Task: estimate the r²SCAN result for Ba2Au15Sn2 (R-3m, rhombohedral).
Answer: mean interband ε2 from 800 to 2500 nm 45

Q: What does r²SCAN+rVV10 give for BiPS4 (P21/c, monoclinic)?
A: The volume is 24.8 Å³ per atom.
Measurements on BiPS4 (Ibca) find a volume of 24.13 Å³/atom (diffraction).

Task: estimate the r²SCAN+U result for Sr3BiMnO6 (P21/c, monoclinic).
Answer: bulk over shear modulus 1.66, longitudinal sound speed 5.06 km/s, transverse sound speed 2.92 km/s, mean sound speed 3.24 km/s, Debye temperature 389 K and minimum lattice thermal conductivity 0.98 W/(m K)

Task: estimate the r²SCAN+rVV10 result for Ba5RhBi2 (Pbam, orthorhombic).
Answer: nearest neighbours (Ba–Rh) 2.95 Å and nearest neighbours (Ba–Bi) 3.54 Å